First-principles data

| compound | symmetry | case | method | remark | result | experimental value |
|---|---|---|---|---|---|---|
| orthorhombic As<sub>2</sub>Fe<sub>2</sub>Sr | Fmmm, No. 69 | - | DFT-PBEsol | - | lattice parameter a 5.562 Å; b-axis lattice constant 5.563 Å; cell parameter along the c axis 11.22 Å; ρ 6.680 g cm⁻³; mean nearest-neighbour distance 2.475 Å; average nearest-neighbor distance around Sr (CN = 16) 3.326 Å | a = 5.575, b = 5.513, c = 12.286 Å (orthorhombic low-temperature phase, 60 K, X-ray powder diffraction, on the paper's own axes); As2Fe2Sr (ThCr2Si2 type, I4/mmm): density 6.098 g/cm³ (single crystal, 250 K, single-crystal x-ray diffraction) |
| Heusler TiNi2Ga | Fm-3m | - | DFT-PBEsol | - | lattice parameter a 5.809 Å; ρ 7.963 g cm⁻³; mean nearest-neighbour distance 2.515 Å | a = 5.88 Å (diffraction) |
| trigonal AlC<sub>2</sub>Nb | P3m1, No. 156 | - | DFT-PBEsol | - | lattice parameter a 3.551 Å; cell parameter along the c axis 4.487 Å; ρ 4.878 g cm⁻³; mean nearest-neighbour distance 2.056 Å | - |
| AlB2-type B<sub>2</sub>Ta | - | external pressure of 6 GPa | DFT-PBEsol | - | lattice parameter a 3.071 Å; cell parameter along the c axis 3.265 Å; ρ 12.62 g cm⁻³; mean nearest-neighbour distance 1.985 Å; distance from boron to the closest atom in its first coordination shell 1.773 Å; longest B–X distance (X = first-shell neighbor) 1.773 Å | B2Ta (AlB2 type, P6/mmm) at ambient pressure: a = 3.098, c = 3.241 Å, density 12.6 g/cm³ (X-ray density) |
| rhombohedral As<sub>2</sub>K<sub>4</sub>Zn | R-3m, No. 166 | under biaxial strain of +1% in the (0001) plane | DFT-PBEsol | - | lattice parameter a 5.744 Å; cell parameter along the c axis 26.62 Å; ρ 2.433 g cm⁻³; mean nearest-neighbour distance 2.901 Å; distance from zinc to the closest atom in its first coordination shell 2.291 Å; longest Zn–X distance (X = first-shell neighbor) 2.291 Å | unstrained As2K4Zn (R-3m): a = 5.753, c = 26.866 Å (293 K, diffraction structure refinement) |
| hexagonal MoP | - | -1.5% uniaxial strain parallel to [1-100] | DFT-PBEsol | - | lattice parameter a 3.174 Å; cell parameter along the c axis 3.184 Å; ρ 7.516 g cm⁻³; mean nearest-neighbour distance 2.429 Å; distance from phosphorus to the closest atom in its first coordination shell 2.429 Å; longest P–X distance (X = first-shell neighbor) 2.437 Å | unstrained MoP (P-6m2): density 7.34 g/cm³; unstrained MoP (WC type, hexagonal, P-6m2): a = 3.23, c = 3.207 Å |
| chalcopyrite CuInTe<sub>2</sub> | - | external pressure of 6 GPa | DFT-PBEsol | - | lattice parameter a 5.995 Å; cell parameter along the c axis 12.00 Å; ρ 6.677 g cm⁻³; mean nearest-neighbour distance 2.537 Å; distance from copper to the closest atom in its first coordination shell 2.471 Å; longest Cu–X distance (X = first-shell neighbor) 2.471 Å | CuInTe2 (chalcopyrite, I-42d) at ambient pressure: density 6.1 g/cm³; CuInTe2 (tetragonal, I-42d) at ambient pressure: a = 6.179, c = 12.36 Å |
| zinc blende SZn | F-43m, No. 216 | external pressure of 3 GPa | DFT-PBEsol | - | lattice parameter a 5.290 Å; ρ 4.372 g cm⁻³; mean nearest-neighbour distance 2.291 Å; distance from zinc to the closest atom in its first coordination shell 2.291 Å; longest Zn–X distance (X = first-shell neighbor) 2.291 Å; volume change -3.382 % | SZn (sphalerite, F-43m) at ambient pressure: density 4.102 g/cm³ (293 K); SZn (β, F-43m) at ambient pressure: a = 5.409 Å (300 K) |
| elpasolite AgCl<sub>6</sub>Cs<sub>2</sub>Sb | - | external pressure of 4 GPa | DFT (r2SCAN) | - | lattice parameter a 10.34 Å; ρ 4.259 g cm⁻³; mean nearest-neighbour distance 2.794 Å; distance from antimony to the closest atom in its first coordination shell 2.590 Å; longest Sb–X distance (X = first-shell neighbor) 2.590 Å; volume change -9.700 % | AgCl6Cs2Sb (Fm-3m) at ambient pressure: a = 10.664 Å (213 K, diffraction) |
| Ga | Cmce | +1% uniaxial strain along [100] | DFT-PBEsol | doubtful: the k-mesh, or the interpolation on it, may be too coarse | lattice parameter a 4.573 Å; b-axis lattice constant 7.566 Å; cell parameter along the c axis 4.434 Å | Ga (A11, Cmce): a = 4.52 Å (293 K, on the paper's own axes) |
| rock salt InTe | - | - | DFT-PBEsol | - | lattice parameter a 6.160 Å; ρ 6.890 g cm⁻³; mean nearest-neighbour distance 3.080 Å; distance from indium to the closest atom in its first coordination shell 3.080 Å; longest In–X distance (X = first-shell neighbor) 3.080 Å | a = 6.154 Å (NaCl type, metastable, retained from high pressure, X-ray powder diffraction); InTe (tetragonal, I4/mcm): density 6.29 g/cm³ |
| Ge | - | external pressure of 2 GPa | DFT-PBEsol | - | lattice parameter a 5.619 Å; ρ 5.439 g cm⁻³; mean nearest-neighbour distance 2.433 Å; distance from germanium to the closest atom in its first coordination shell 2.433 Å; longest Ge–X distance (X = first-shell neighbor) 2.433 Å; volume change -2.749 % | Ge (Fd-3m) at ambient pressure: a = 5.65 Å (single crystal, 300 K); Ge (diamond cubic, Fd-3m) at ambient pressure: density 5.323 g/cm³ (293 K) |